DFT results

In the lab, Pb2SO5 (C2/m) shows a volume of 15.61 Å³/atom (diffraction). With PBE, we obtain for lanarkite (Pb2SO5) a volume per atom of 16.5 Å^3/atom.
With PBE, we obtain for InCu2ScO4 [P-3m1] (-1% biaxial strain in the (0001) plane) (remark: doubtful) a directional harmonic mean hole mass ⟨1/mh*⟩⁻¹ of 1.390 m₀.
With SCAN, we obtain for FeAuSe2 [R3m] (remark: doubtful: it includes the strain energy of another functional's geometry) a formation energy of -0.06 eV per atom.
With r2SCAN, we obtain for Ga4PAs3 [Amm2] (+3% biaxial strain in the (001) plane) a minimum optical phonon frequency ω_min at the Γ point (imaginary modes negative) of 67.18 cm-1.
Calculations on Na2TiWO6 [R3] with HSE03 yield a theoretical smallest valence-to-conduction band gap at the same k-point of 3.294 eV.
With PBE, we obtain for ZrSi2Ge3 [I-4m2] a formation energy of 0.23 eV per atom.
Calculations on NbTaScLaO8 [P2] (on the lattice of LaLuTaNbO8) with HSE06 yield a theoretical smallest valence-to-conduction band gap at the same k-point of 5.082 eV.
Calculations on TiSiC2 [P63mc] with PBE (remark: doubtful: it includes the strain energy of another functional's geometry) yield a formation energy of -0.11 eV per atom.
With PW91, we obtain for Hg2TeS [P4/mmm] (remark: doubtful) a mean density of states in a window of roughly ±0.2 eV centred on EF of 0.666 states/eV per atom and an avg. Fermi velocity vF of 4.964 10⁵ m/s.
Calculations on CaMg3H8 [Immm] (at 3 GPa) with GLLB-SC yield a theoretical smallest valence-to-conduction band gap at the same k-point of 6.181 eV.
With r2SCAN, we obtain for MgCo2O4 [Pmmn] (-3.6% biaxial strain in the (100) plane) a theoretical Eg of 1.36 eV.
Calculations on GaSi2 [P-3m1] with MACE-MPA-0 (machine-learned potential) yield a volume per atom of 16.1 Å^3/atom.
Measurements on ZnMgO2 (alloy, P63mc) find a band gap of 4.5 eV (film). Calculations on ZnMgO2 [R-3m] (+1% uniaxial strain along [11-20], other dimensions held) with HSE06+D3(BJ) yield a theoretical smallest valence-to-conduction band gap at the same k-point of 3.975 eV.
With PBE, we obtain for Ge11Si3 [Cm] a directional harmonic mean hole mass ⟨1/mh*⟩⁻¹ of 0.083 m₀.
With PBE, we obtain for L12 AuAg3 a volume per atom of 17.8 Å^3/atom.
Calculations on K2MoCl6 (potassium hexachloromolybdate(IV)) [Fm-3m] (+2.25% biaxial strain in the (111) plane) with HSEsol yield a theoretical Eg of 0.00 eV.
Calculations on TlSe-type GaInSe2 (-3% biaxial strain in the (100) plane) with LDA yield a strain-induced change in total energy of 11.97 meV/atom and an average in-plane stress (tensile positive) of -2.803 GPa.
Experiment gives SiC (F-43m) a highest zone-centre phonon of 797.5 cm⁻¹ (3C (zinc blende), 292 K, FTIR reflectance). Calculations on 3C-SiC [F-43m] with AM05 (remark: without LO-TO splitting) yield an ω_max(Γ) of 788 cm-1.
With PBE, we obtain for Li2ClF [P4/mmm] a cell parameter a of 3.374 Å, a c-axis lattice parameter of 4.640 Å, a mass per unit volume of 2.149 g cm⁻³ and a mean distance to the closest neighbouring atom of 2.320 Å.
Calculations on FeRuLa2Si2 [P-4m2] with WC yield a mean density of states in a window of roughly ±0.2 eV centred on EF of 0.812 states/eV per atom.
Measurements on GaS (P63/mmc) at ambient pressure find a band gap of 2.53 eV. Calculations on GaS [I4/mcm] (at 2 GPa) with LDA yield a theoretical Eg of 0.00 eV.
With LDA, we obtain for WGeSi [I4mm] (+2% biaxial strain in the (001) plane) a mean density of states in a window of roughly ±0.2 eV centred on EF of 0.170 states/eV per atom and an avg. Fermi velocity vF of 4.525 10⁵ m/s.
Calculations on MoSeS [P-3m1] (+1.6% biaxial strain in the (0001) plane) with PET-OMat-S+D3(BJ) (machine-learned potential) yield a volume per atom of 19.0 Å^3/atom.
Experiment gives unstrained CdO (Fm-3m) a volume of 12.94 Å³/atom (diffraction). With PET-OMat-S (machine-learned potential), we obtain for wurtzite cadmium oxide [P63mc] (-2% biaxial strain in the (11-20) plane) a volume per atom of 16.8 Å^3/atom.
With PET-OMAD-S (machine-learned potential), we obtain for MoHfCN [P3m1] a formation energy of -0.85 eV per atom.
With PET-OMat-S (machine-learned potential), we obtain for RuSi2 [Fm-3m] (on the lattice of NiSi2) a minimum optical phonon frequency ω_min at the Γ point (imaginary modes negative) of 355.4 cm-1.
Calculations on NbHfN2 [P-6m2] with PBE yield a mean density of states in a window of roughly ±0.2 eV centred on EF of 0.502 states/eV per atom and an avg. Fermi velocity vF of 5.398 10⁵ m/s.
Calculations on TiCu2Pt [F-43m] with PBE yield a volume per atom of 14.1 Å^3/atom.
With r2SCAN, we obtain for YMn3Hf3Ge6 [P6mm] (remark: doubtful: it relaxed to a cell whose proportions differ from the given one's by over 8%) a total magnetic moment per atom of 0.87 μ_B/atom.
With MACE-MPA-0+D3(BJ) (machine-learned potential), we obtain for CSi2O6 [C2] an arithmetic mean of the Voigt and Reuss shear moduli of 69.46 GPa, an E_VRH of 167.4 GPa, a νH of 0.205, a longitudinal sound velocity vl (polycrystalline) of 8.036 km/s, an aggregate shear-wave velocity VS of 4.897 km/s and a Debye temperature from elastic constants of 736.4 K.
Calculations on zinc-blende GeC [F-43m] (+3% biaxial strain in the (001) plane) with PBEsol yield a conduction-band effective mass of 0.34 m₀.
With optB86b-vdW+U, we obtain for Sb2Sr2CdFe2O8 [I4/mmm] a maximum local spin moment of 3.459 Bohr magnetons.